Computed values

1. Hf2Ir3In2 (space group R-3m): r2SCAN (remark: metallic, and in good metals electrons carry most of the heat) Pugh's ductility index (B/G) 2.71, vl 4.15 km/s, transverse sound velocity 2.07 km/s, average acoustic velocity 2.32 km/s, Debye temperature 259 K, theoretical minimum κL 0.65 W/(m·K)
2. Ba₂LaGeS₅ (space group Cmc2₁): r2SCAN+rVV10 (remark: metallic, and in good metals electrons carry most of the heat) Pugh's ductility index (B/G) 1.92, vl 4.10 km/s, transverse sound velocity 2.27 km/s, average acoustic velocity 2.53 km/s, Debye temperature 249 K, theoretical minimum κL 0.53 W/(m·K)
3. Sr₄Al₆O₁₂Te (space group I-43m): r2SCAN Pugh's ductility index (B/G) 2.26, vl 6.46 km/s, transverse sound velocity 3.40 km/s, average acoustic velocity 3.81 km/s, Debye temperature 432 K, theoretical minimum κL 1.1 W/(m·K)
4. BaAgZnF7 (space group P21/c): r2SCAN Pugh's ductility index (B/G) 2.44, vl 4.15 km/s, transverse sound velocity 2.14 km/s, average acoustic velocity 2.39 km/s, Debye temperature 297 K, theoretical minimum κL 0.81 W/(m·K)
5. La₂YFeBi intermetallic (space group P4/mmm): r2SCAN+rVV10 (remark: metallic, and in good metals electrons carry most of the heat) Pugh's ductility index (B/G) 1.53, vl 3.80 km/s, transverse sound velocity 2.24 km/s, average acoustic velocity 2.49 km/s, Debye temperature 245 K, theoretical minimum κL 0.50 W/(m·K)
6. hexagonal gadolinium(III) oxide (space group P-3m1): r2SCAN Pugh's ductility index (B/G) 2.90, vl 4.99 km/s, transverse sound velocity 2.43 km/s, average acoustic velocity 2.73 km/s, Debye temperature 335 K, theoretical minimum κL 0.93 W/(m·K) [experiment: Gd2O3 (C2/m): Debye temperature 362 K (polycrystal, from elastic constants, sonic resonance)]
7. barium manganese selenide (BaMn₂Se₃) (space group Cmcm): r2SCAN+rVV10 Pugh's ductility index (B/G) 1.91, vl 3.87 km/s, transverse sound velocity 2.15 km/s, average acoustic velocity 2.39 km/s, Debye temperature 245 K, theoretical minimum κL 0.54 W/(m·K)
8. CuCoS2 (space group R-3m): r2SCAN Pugh's ductility index (B/G) 2.85, vl 5.75 km/s, transverse sound velocity 2.81 km/s, average acoustic velocity 3.16 km/s, Debye temperature 373 K, theoretical minimum κL 0.99 W/(m·K)
9. LaFeIrSi2 (space group I-4m2): r2SCAN (remark: metallic, and in good metals electrons carry most of the heat) Pugh's ductility index (B/G) 1.66, vl 5.01 km/s, transverse sound velocity 2.90 km/s, average acoustic velocity 3.21 km/s, Debye temperature 370 K, theoretical minimum κL 0.90 W/(m·K)
10. Ruddlesden-Popper SrLa₂Al₂O₇: r2SCAN Pugh's ductility index (B/G) 1.81, vl 7.09 km/s, transverse sound velocity 4.00 km/s, average acoustic velocity 4.45 km/s, Debye temperature 577 K, theoretical minimum κL 1.6 W/(m·K) [experiment: mean speed of sound 4.623 km/s (polycrystal, 88.1% dense, ultrasonic), Debye temperature 586 K (polycrystal, 88.1% dense, from elastic constants, ultrasonic sound velocities)]
11. AgF3 (space group Pnma): r2SCAN Pugh's ductility index (B/G) 0.90, vl 2.86 km/s, transverse sound velocity 1.91 km/s, average acoustic velocity 2.09 km/s, Debye temperature 249 K, theoretical minimum κL 0.60 W/(m·K)
12. Nb2PtSe2S4 (space group C2/m): r2SCAN+rVV10 (remark: metallic, and in good metals electrons carry most of the heat) Pugh's ductility index (B/G) 1.74, vl 3.62 km/s, transverse sound velocity 2.06 km/s, average acoustic velocity 2.29 km/s, Debye temperature 250 K, theoretical minimum κL 0.58 W/(m·K)
13. TiRuAl intermetallic (space group Cmcm): r2SCAN (remark: metallic, and in good metals electrons carry most of the heat) Pugh's ductility index (B/G) 1.83, vl 6.78 km/s, transverse sound velocity 3.81 km/s, average acoustic velocity 4.24 km/s, Debye temperature 516 K, theoretical minimum κL 1.3 W/(m·K)
14. Ba₅P₂OS (space group Cmc2₁): r2SCAN+rVV10 Pugh's ductility index (B/G) 2.21, vl 3.49 km/s, transverse sound velocity 1.85 km/s, average acoustic velocity 2.07 km/s, Debye temperature 196 K, theoretical minimum κL 0.40 W/(m·K)
15. Ag₅AuZn₆ intermetallic (space group Immm): r2SCAN (remark: metallic, and in good metals electrons carry most of the heat) Pugh's ductility index (B/G) 4.78, vl 3.75 km/s, transverse sound velocity 1.52 km/s, average acoustic velocity 1.72 km/s, Debye temperature 205 K, theoretical minimum κL 0.61 W/(m·K)
16. ScRhPtCu intermetallic (space group Pmmm): r2SCAN (remark: metallic, and in good metals electrons carry most of the heat) Pugh's ductility index (B/G) 2.33, vl 4.97 km/s, transverse sound velocity 2.60 km/s, average acoustic velocity 2.91 km/s, Debye temperature 353 K, theoretical minimum κL 0.94 W/(m·K)